Compound & Space group & experimental value & Functional & V/N [Å³/atom] \\
\hline
α-PbO2-type GeO2 & No. 60 & GeO2 (P42/mnm): volume 9.21 Å³/atom (diffraction) & DFT-PBE & 9.5 \\
rhombohedral ordered SnS1.5Te0.25Se0.25 & No. 160 & - & DFT (LDA) & 24.0 \\
D019 WCo3 & - & volume 11.69 Å³/atom (diffraction) & PET-OMat-S (machine-learned potential) & 11.5 \\
orthorhombic Y3TaO7 & No. 63 & Y3TaO7 (C2221): volume 13.17 Å³/atom (diffraction) & DFT-PBEsol & 13.0 \\
CuPt-type GaAs0.5Sb0.5 & - & - & MACE-MPA-0 (machine-learned potential) & 26.8 \\
In2SeS & Pm & - & r²SCAN+D3(BJ) & 28.0 \\
tetragonal ordered Ba0.75Ca0.25ZrO3 & No. 111 & - & DFT-r2SCAN & 14.5 \\
In5PAs2Sb2 & R3m & - & PET-MAD-S 1.6 (machine-learned potential) & 30.3 \\
orthorhombic ordered Mg0.5Zn0.5Se0.25Te0.75 & No. 25 & - & DFT-PBE & 30.2 \\
cubic Cu3Ni & No. 221 & - & SevenNet-l3i5 (machine-learned potential) & 11.6 \\
trigonal ordered ZnS0.5Se0.5 & No. 156 & - & DFT (LDA) & 19.9 \\
PbCdSnTe3 & Cm & - & PET-OMat-S (machine-learned potential) & 32.8 \\
body-centered cubic K & - & volume 72.23 Å³/atom (78 K, diffraction) & DFT-PBE & 73.5 \\
cubic ordered CsCd0.5Hg0.5Cl3 & No. 225 & - & RPBE & 31.7 \\
tetragonal NbRu2Al & No. 123 & NbRu2Al (Fm-3m): volume 14.43 Å³/atom (diffraction) & DFT-PBE & 14.8 \\
cubic PdSe2 & No. 205 & PdSe2 (Pbca): volume 21.20 Å³/atom (diffraction) & DFT-PBE & 20.5 \\
cubic CrW3 & No. 225 & - & PET-OMat-S (machine-learned potential) & 15.1 \\
tetragonal ordered PbTe0.5S0.5 & No. 123 & - & DFT-PBEsol & 29.9 \\
monoclinic Ge3Sb2Se2STe3 & No. 8 & - & PET-MAD-S 1.6 (machine-learned potential) & 29.1 \\
monoclinic ZrBr4 & No. 13 & - & PET-MAD-S 1.6+D3(BJ) (machine-learned potential) & 32.1 \\
beta-NaFeO2-type LiInSe2 & - & - & MACE-MPA-0+D3(BJ) (machine-learned potential) & 25.5 \\
orthorhombic ordered ZnS0.6Se0.2Te0.2 & No. 44 & - & PET-OMAD-S+D3(BJ) (machine-learned potential) & 20.8 \\
cubic Cs2SnBr6 & - & - & PET-OMat-S (machine-learned potential) & 39.8 \\
monoclinic Ga3AsP2O12 & No. 5 & - & SevenNet-0+D3(BJ) (machine-learned potential) & 13.3 \\
LiScO2 & P41212 & - & MACE-MPA-0 (machine-learned potential) & 13.3 \\
tetragonal CoNi4Al5 & No. 123 & - & MEAM (force field) & 11.9 \\
cubic Ga4PN3 & No. 215 & - & DFT (LDA) & 13.1 \\
trigonal Rb2ZrF6 & No. 164 & volume 17.60 Å³/atom (diffraction) & DFT-PBEsol & 17.1 \\
triclinic Si10GeCSn8 & No. 1 & - & PET-OMat-S (machine-learned potential) & 24.6 \\
monoclinic InGaScAlO6 & No. 8 & - & DFT-PBE & 12.3 \\
MoFe2B4 & Immm & volume 8.47 Å³/atom (diffraction) & CHGNet 0.3.0 (machine-learned potential) & 8.3 \\
matlockite-type SrFBr & No. 129 & - & DFT-PBEsol & 21.2 \\